Calculated properties

CO2 (Pa-3), at 2 GPa
functional: HSE06+D3
remark: without LO-TO splitting
highest optical phonon frequency at Γ: 2467 1/cm
experiment: CO2 (alpha-CO2 (cubic), Pa-3): highest zone-centre phonon = 2344 cm⁻¹ (film, 65 K, infrared transmission spectroscopy)

Ta3WCo2 (Fmm2), -0.75% biaxial strain in the (001) plane
functional: GGA-PBEsol
average volume per atom: 14.6 A^3/atom

tetragonal GaPt2LaGe (I4mm, #107)
functional: r²SCAN
average volume per atom: 19.6 A^3/atom

orthorhombic Cu3Si (Cmmm, #65)
functional: LDA
average volume per atom: 11.3 A^3/atom